Simulation summary

Compound; Space group; System; Method; Remark; Energy of formation [eV/atom]; experimental value
InBr3 (indium(III) bromide); C2/m; -; MACE-MPA-0 (a learned potential that was trained on PBE), at its own relaxed structure and not DFT's; -; -0.8; formation enthalpy = -428.9 kJ/mol (298 K)
B2 YIr; Pm-3m; -; HSE06; -; -0.9; formation enthalpy = -132 kJ/mol, or -0.683 eV/atom (powder, direct synthesis calorimetry at 1473 K)
EuF3; Pnma; -; HSE06+D3; -; -4.0; formation enthalpy = -1619 kJ/mol
BaY2CuO5; Pnma; -; r2SCAN+D3; -; -3.0; formation enthalpy = -2660 kJ/mol, or -3.063 eV/atom (orthorhombic Pnma, 298 K, dissolution calorimetry)
RbSc(SeO3)2; P63mc; -; BEEF-vdW; -; -1.8; -
thio-LISICON Li4GeS4; -; -; r2SCAN0; -; -1.3; -
Co2Al5; P63/mmc; -; vdW-DF3-opt2; -; -0.5; formation enthalpy = -0.435 eV/atom (ε)
mullite-type Bi2Fe4O9; -; -; vdW-DF2; -; -1.5; -
YCu2; Imma; -; optB86b-vdW; -; -0.3; -
B6P (boron subphosphide); R-3m; -; r2SCAN; -; -0.3; "formation enthalpy = -129.7 kJ/mol (298 K, from white phosphorus; uncertainty up to 25 kcal/mol; assumed Debye temperature used, vapour equilibrium)"
Ni2TaAl; Fm-3m; on the r2SCAN structure; RPA; -; -0.4; -
chalcopyrite CdSnAs2; I-42d; -; revPBE; -; -0.1; formation enthalpy = -0.157 eV/atom
tetragonal TlS; I4/mcm; -; PBE; -; -0.2; formation enthalpy = -52.72 kJ/mol (298 K)
Ga4SnSe7; Pc; -; r2SCAN; -; -0.7; -
siderite (iron carbonate); -; -; r2SCAN0; -; -1.7; formation enthalpy = -740.57 kJ/mol (siderite, 298 K)
monoclinic gallium telluride; -; -; RPBE; it relaxed far from the starting structure; -0.4; formation enthalpy = -78.8 kJ/mol (298 K, calorimetry)